DFT results

At the PBE+U level, Cs2O9V4 (P4_2/m) shows a highest spin moment of any atom of 1.070 Bohr magnetons.

According to PBEsol, GaBNP (P3m1) has a mean atomic volume of 11.7 Å^3/atom.

At the PBE0@PBE level, ordered Ga0.75Al0.25P0.75As0.25 (Amm2) (+2.4% uniaxial strain along [100]) shows a calculated smallest valence-to-conduction band gap at the same k-point of 2.544 eV.

At the PBE level, O3RbTa (R3m) (remark: without LO-TO splitting) shows a maximum zone-center phonon frequency (no LO-TO splitting) of 525 cm⁻¹.

According to r2SCAN, AlFeNi2 (P4/mmm) (on the lattice of Ni2MnFe) has a calculated bandgap of 0.00 eV.

According to PBE, CoMnNiPt (Pmmm) (+3% biaxial strain in the (001) plane) has a density of electronic states g(E) within roughly 0.2 eV on either side of the Fermi level of 1.247 states/eV per atom, a mean magnitude of the group velocity on the Fermi surface of 2.603 10⁵ m/s, a degree of spin polarisation around E_F of -2.23 % and a highest spin moment of any atom of 3.140 Bohr magnetons.

At the r2SCAN level, Al3Cu2Ir (Cmmm) (+1.2% biaxial strain in the (001) plane) shows a d_max from Al to its first coordination shell of 3.021 Å and a strain along the (001) plane normal of -1.394 %.

According to PET-OMat-S (machine-learned potential), Co3Fe2Pt3 (P4mm) has a formation energy from the elements of -0.12 eV atom⁻¹.

According to PBE, RbK2Mn2F7 (I4/mmm) (+0.5% biaxial strain in the (001) plane) (remark: not the ground state) has a mean atomic volume of 16.8 Å^3/atom.

According to LDA, ordered AlP0.5Sb0.5 (P3m1) (remark: without LO-TO splitting) has a maximum zone-center phonon frequency (no LO-TO splitting) of 417 cm⁻¹.

According to LDA, NbSe3TeW (P3m1) (+3% biaxial strain in the (0001) plane, other dimensions held) has a density of electronic states g(E) within roughly 0.2 eV on either side of the Fermi level of 0.525 states/eV per atom.

At the PET-OMat-S (machine-learned potential) level, Cr3PPb (P-42_1m) shows a mean atomic volume of 16.1 Å^3/atom.

At the PET-OMAD-S (machine-learned potential) level, hcp Cu (+1% biaxial strain in the (0001) plane) shows an energy difference ΔE with respect to the unstrained lattice of 2.064 meV atom⁻¹ and a half-trace of the in-plane stress tensor (compression negative) of 2.823 GPa.

At the PBEsol level, CNNbTa (P3m1) (-3.6% biaxial strain in the (10-10) plane, other dimensions held) shows a lowest zone-centre optic mode frequency (negative when imaginary) of 80.43 cm⁻¹.

At the MACE-MPA-0 (machine-learned potential) level, AlLa3O6 (Cm) shows a lowest zone-centre optic mode frequency (negative when imaginary) of 70.08 cm⁻¹.

According to PBE+D3(BJ), AgAlOSe (Pmm2) has a unit-cell edge length a of 2.920 Å, a lattice parameter b of 5.167 Å, a cell length c of 6.310 Å, a density of 4.008 g cm⁻³ and a nearest-neighbor distance averaged over all atoms of 2.167 Å.

According to HSE06@PBE, GaAl3P3As (Cm) (+2% biaxial strain in the (001) plane) has a calculated smallest valence-to-conduction band gap at the same k-point of 2.246 eV.

At the vdW-DF level, ordered Mg0.5Zn0.5SnO3 (Pm) (+1.5% uniaxial strain along [010], other dimensions held) (remark: doubtful) shows a hole effective mass (harmonic mean over directions) of 0.930 mₑ.

At the PBEsol level, ScTaO4 (I-4m2) shows a low-frequency dielectric constant of 30.5.

According to PBE+D3(BJ), demicheleite-(Cl) (BiClS) (Pnma) has a formation energy from the elements of -0.79 eV atom⁻¹. In experiments on it, the formation enthalpy is -207.5 kJ/mol, or -0.7169 eV/atom (powder, 298 K, decomposition pressure measurements).

At the MACE-MPA-0 (machine-learned potential) level, La2TiAl3O9 (Cmmm) (at 3 GPa) shows a mean atomic volume of 10.5 Å^3/atom.

At the EAM (force field) level, Ti3Al5 (Pmmm) (+3% biaxial strain in the (001) plane) shows a mean atomic volume of 17.1 Å^3/atom.

At the PBE level, Fe6Ge3LiSi (R3m) (-3.6% uniaxial strain along [0001], other dimensions held) shows a density of electronic states g(E) within roughly 0.4 eV on either side of the Fermi level of 0.753 states/eV per atom, a degree of spin polarisation around E_F of -54.88 %, a highest spin moment of any atom of 1.574 Bohr magnetons and a uniaxial stress (tension positive) of -10.30 GPa.

At the PBEsol level, ordered ZnS0.75Te0.25 (Cm) (-1% biaxial strain in the (001) plane) shows a mean atomic volume of 21.0 Å^3/atom.

At the SevenNet-0 (machine-learned potential) level, MnS (R-3m) (-3.6% biaxial strain in the (0001) plane) shows an energy difference ΔE with respect to the unstrained lattice of 16.14 meV atom⁻¹ and a half-trace of the in-plane stress tensor (compression negative) of -4.501 GPa.

According to PET-OMAD-S+D3(BJ) (machine-learned potential), ordered YSc0.5In0.5N2 (I4/mmm) (-1% biaxial strain in the (110) plane) has a lowest zone-centre optic mode frequency (negative when imaginary) of 131.6 cm⁻¹.

At the PBE+D3(BJ) level, Hf3Se8Sn (P-3m1) (-0.8% biaxial strain in the (0001) plane) shows a density of electronic states g(E) within roughly 0.4 eV on either side of the Fermi level of 0.168 states/eV per atom, an energy difference ΔE with respect to the unstrained lattice of 1.192 meV atom⁻¹ and a half-trace of the in-plane stress tensor (compression negative) of -0.949 GPa.

According to HSE06+D3(BJ), La2MoN2O2 (P-6m2) has a highest spin moment of any atom of 0.930 Bohr magnetons.

According to PBE, AlO4ScZn (R3m) (remark: doubtful) has a hole effective mass (harmonic mean over directions) of 1.826 mₑ.

At the PBEsol level, ordered Ge0.5Si0.5O2 (P2/m) shows a total energy with respect to the Pmn21-ordered phase of -3.124 meV atom⁻¹.

At the PET-OMat-S (machine-learned potential) level, Ga3O6Sc (Cm) (+0.8% biaxial strain in the (001) plane) shows an energy difference ΔE with respect to the unstrained lattice of 0.719 meV atom⁻¹ and a half-trace of the in-plane stress tensor (compression negative) of 1.467 GPa.

At the PBE level, C2Ge2HfSi3 (P3m1) (at 3 GPa) shows a unit-cell edge length a of 3.194 Å, a cell length c of 13.54 Å, a density of 5.997 g cm⁻³, a nearest-neighbor distance averaged over all atoms of 2.111 Å, a shortest Hf nearest-neighbour distance of 2.225 Å and a d_max from Hf to its first coordination shell of 2.225 Å.